Y2Fe2CSi2 (space group C2/m), at 3 GPa
functional: PBEsol
lowest optical phonon at the zone centre (negative if imaginary): 152.9 cm⁻¹

K₂CN₂ (potassium carbodiimide) (space group C2/m)
functional: PBEsol
theoretical smallest direct gap: 3.365 eV

ScTaTi₂P₂ (space group I4mm)
functional: PET-MAD-S 1.6 (machine-learned potential)
bulk modulus: 146 GPa

Eu₂Cu₂SiGe (space group P-6m2)
functional: HISS
remark: doubtful: it relaxed to a cell whose proportions differ from the given one's by over 8%
theoretical band gap: 0.0 eV

SrYScTe₄ (space group P2/m), +0.8% isotropic strain within the (001) plane
functional: HSE06
lattice constant a: 7.510 Å
lattice constant b: 4.391 Å
lattice constant c: 8.060 Å
density: 4.782 g/cm³
mean distance to the nearest neighbour: 3.032 Å
shortest distance from Y to its first shell of neighbours: 3.027 Å

Ga2AlN3 (space group Imm2)
functional: M06
theoretical band gap: 4.4 eV
lab value: Ga2AlN3 (alloy, P63mc): band gap = 4.09 eV (film, photoluminescence peak)

AsSeI (space group P2₁/m)
functional: MACE-MPA-0+D3(BJ) (machine-learned potential)
bulk modulus: 27 GPa

Ti₆Cu₂RuZn₃ (space group Cmmm)
functional: r²SCAN
volume: 15 Å³/atom

SrZrAs₂O₈ (space group C2/m), at a pressure of 12 GPa
functional: revPBE0
theoretical smallest direct gap: 6.480 eV

Mg₂AsN₃ (space group Cmc2₁)
functional: r²SCAN
mean electronic relative permittivity: 4.403
long-wavelength refractive index (mean over directions): 2.098

HgMoO₄ (mercuric molybdate) (space group C2/c), (100) biaxial strain, ε∥ = +2.4%, ε⊥ = 0
functional: DD-RSH-CAM
theoretical band gap: 4.6 eV

tetragonal silicon(IV) sulfide
functional: r²SCAN
mean lattice thermal conductivity at 300 K: 14.69 W/(m K)
lattice thermal conductivity across the c axis at 300 K: 13.14 W/(m K)
lattice thermal conductivity along the c axis at 300 K: 17.79 W/(m K)
mean lattice thermal conductivity at 300 K with a single isotope of each element: 14.95 W/(m K)

Rh₃NiGa₂ (space group P-3m1)
functional: MN15-L
net moment: 0.3 μB/atom

Nb₂Co₃Pd (space group C2)
functional: PET-OMat-S (machine-learned potential)
energy of formation: 0.0 eV/atom

Ba₂AuCu (space group P4/mmm)
functional: r2SCAN+D3(BJ)
density of states within about 0.2 eV of the Fermi level: 0.853 states/eV per atom

Sn₂GeSi₅ (space group Pmm2)
functional: mBEEF
volume: 24 Å³/atom

Nb₇Au (space group P4/mmm)
functional: PBEsol
volume: 17 Å³/atom

Ba₂Sb (space group Fm-3m)
functional: HISS+SOC
lowest optical phonon at the zone centre (negative if imaginary): 79.91 cm⁻¹

V₂Cu (space group Fmmm)
functional: r2SCAN+SOC
density of states within about 0.2 eV of the Fermi level: 0.748 states/eV per atom
mean Fermi velocity: 3.577 10⁵ m/s

Ag2SnSTe2 (space group P3m1)
functional: PET-OMAD-S (machine-learned potential)
energy of formation: -0.1 eV/atom

SrFeN (space group P4/nmm)
functional: PBEsol
volume: 16 Å³/atom

Na₃IF₂ (space group P-3m1)
functional: B1WC
theoretical smallest direct gap: 2.197 eV

ZrNb₃C₃ (space group R3m), at a pressure of 1.5 GPa
functional: PET-OMat-S (machine-learned potential)
remark: without LO-TO splitting
top optical phonon: 639 cm-1

BeCdSn2As4 (space group I-4)
functional: PBEsol
remark: doubtful: the gap is so narrow that the bands may be crossed or inverted
theoretical band gap: 0.1 eV

Al₂In₃NAs₄ (space group Cm)
functional: r²SCAN
density of states within about 0.4 eV of the Fermi level: 0.033 states/eV per atom
highest zone-centre vibration of the computed cell: 665.9 cm⁻¹
energy of mixing from In5NAs4 and Al5NAs4 in the Imm2 structure: -8.561 meV/atom

Zr5Zn (space group P-62m)
functional: PET-MAD-S 1.6 (machine-learned potential)
shear modulus (Hill average): 27.03 GPa
Young's modulus (Hill average): 73.17 GPa
elastic constant C11: 114.8 GPa
elastic constant C12: 71.93 GPa
elastic constant C13: 57.72 GPa
elastic constant C33: 145.5 GPa

Hf4Nb4Ni3Pd (space group I4mm)
functional: HISS
theoretical band gap: 0.0 eV

rock-salt aluminium nitride, +0.5% isotropic strain within the (001) plane
functional: vdW-DF3-opt1
theoretical band gap: 4.3 eV
lab value: unstrained AlN (wurtzite, P63mc): band gap = 6.2 eV (298 K)

SbAlNP (space group P2221)
functional: WC
theoretical band gap: 0.0 eV

HfZrTi2N4 (space group Pmmm)
functional: r²SCAN
density of states within about 0.2 eV of the Fermi level: 0.404 states/eV per atom

Ti₆O (space group P-31m), +2% isotropic strain within the (11-20) plane
functional: r²SCAN
lowest optical phonon at the zone centre (negative if imaginary): 146.9 cm⁻¹

CaZn₄SeTe₄ (space group Imm2)
functional: PET-MAD-S 1.6+D3(BJ) (machine-learned potential)
energy of formation: -0.8 eV/atom